First-principles data

When CdS [P63/mmc] is calculated with r²SCAN+rVV10, the volume is 20.4 Å³/atom. In experiments on CdS (F-43m), the volume is 24.81 Å³/atom (diffraction).
When Ga2B3N3P2 [Cm, monoclinic] is calculated with GLLB-SC, the calculated band gap is 1.85 eV.
When Mn [Im-3m] is calculated with PBE, the volume is 10.8 Å³/atom. Experimentally, Mn (I-43m) has a volume of 12.20 Å³/atom (diffraction).
When Sn7C4Ge3 [R3m, rhombohedral] (under an applied pressure of 3 GPa) is calculated with PET-OMAD-S (machine-learned potential) (remark: doubtful: it relaxed to a cell whose proportions differ from the given one's by over 8%), the volume is 19.7 Å³/atom.
When A15 V3Au [Pm-3n] is calculated with r²SCAN, the density of states within about 0.2 eV of the Fermi level is 1.604 states/eV per atom.
We ran HSE06 on w-BN [P63mc] (+3.38% shear strain between [1-100] and [11-20]) and found that its calculated band gap is 6.50 eV. Experiment gives unstrained BN (h-BN, P63/mmc) a band gap of 6.1 eV.
When SrAl2ZrO6 [Imm2, orthorhombic] is calculated with MACE-MPA-0 (machine-learned potential), the volume is 10.7 Å³/atom.
When RuPd2NiSi2 [P3m1] is calculated with PBE, the density of states within about 0.2 eV of the Fermi level is 0.507 states/eV per atom.
When CoCu2Al2 [R3m, rhombohedral] ((0001) biaxial strain, ε = +2%) is calculated with PBE, the volume is 13.5 Å³/atom.
We ran LDA on Co [Fm-3m, cubic] and found that its net magnetic moment is 1.44 μB/atom. When it is measured, the saturation moment per atom is 1.7 μB (close-packed cubic).
When KScTi2O6 [P4/mmm] is calculated with r²SCAN, the hole mass (harmonic mean over directions) is 1.162 m_e.
When cubic BaSnO3 [Pm-3m, cubic] (uniaxial strain ε = -0.5% along [001]) is calculated with PET-OMat-S (machine-learned potential), the energy relative to the unstrained cell is 0.248 meV/atom and the uniaxial stress, positive in tension is -1.084 GPa.
We ran CHGNet 0.3.0 (machine-learned potential) on Ag3Sb [Pmmn, orthorhombic] ((010) biaxial strain, ε = +2%) and found that its volume is 20.2 Å³/atom. Experimentally, unstrained Ag3Sb (Pmmn) has a volume of 19.03 Å³/atom (diffraction).
When TaIrCo2 [P4/mmm] is calculated with PBEsol, the density is 16.07 g/cm³, the mean distance to the nearest neighbour is 2.612 Å, the lattice constant a is 3.720 Å, the lattice constant c is 3.668 Å and the mean distance from the Ir site to its 12 nearest neighbours is 2.618 Å.
We ran PBEsol on vacancy-ordered double perovskite Cs2TeCl6 [Fm-3m] (-1% uniaxial strain along [110]) and found that its lowest optical phonon at the zone centre (negative if imaginary) is 42.90 cm⁻¹, its mean electronic relative permittivity is 3.406 and its long-wavelength refractive index (mean over directions) is 1.846.
When TiNbCu4 [F-43m, cubic] ((001) biaxial strain, ε = +1%) is calculated with LDA, the density is 8.463 g/cm³, the mean distance to the nearest neighbour is 2.515 Å, the shortest distance from Ti to its first shell of neighbours is 2.776 Å, the longest distance from Ti to its first shell of neighbours is 2.931 Å and the strain normal to the (001) plane is -1.114 %.
When a free-standing 2D crystal of Ge is calculated with GFN1-xTB (tight binding), the density of states within about 0.2 eV of the Fermi level is 0.080 states/eV per atom and the mean in-plane Young's modulus of the sheet is 48.68 N/m.
We ran PBEsol on ScAl3C3 [P63/mmc, hexagonal] (uniaxial strain ε = +0.5% along [0001]) and found that its energy relative to the unstrained cell is 0.234 meV/atom and its uniaxial stress, positive in tension is 1.402 GPa.
When Sc4In3N7 [R-3m, rhombohedral] (ordering with R-3m symmetry, 29% of pairs unlike) is calculated with PBE, the calculated band gap is 1.03 eV.
When CrMoS6 [P4/mmm] (at 4 GPa) is calculated with LDA, the net magnetic moment is 0.06 μB/atom.
When Zn5S3Se2 [Cm, monoclinic] is calculated with r²SCAN, the mean electron effective mass is 0.17 m_e.
When CeNi4Si [Cmmm, orthorhombic] is calculated with PBE, the formation energy is -0.58 eV/atom.
We ran RPBE on AuCuSn2 [R3, rhombohedral] and found that its density of states within about 0.4 eV of the Fermi level is 0.386 states/eV per atom.
We ran GFN1-xTB (tight binding) on 2H-AlP and found that its shear modulus (Hill average) is 36.95 GPa, its Young's modulus (Hill average) is 93.94 GPa, its elastic constant C11 is 122.4 GPa, its elastic constant C12 is 48.04 GPa, its elastic constant C13 is 33.60 GPa and its elastic constant C33 is 140.3 GPa.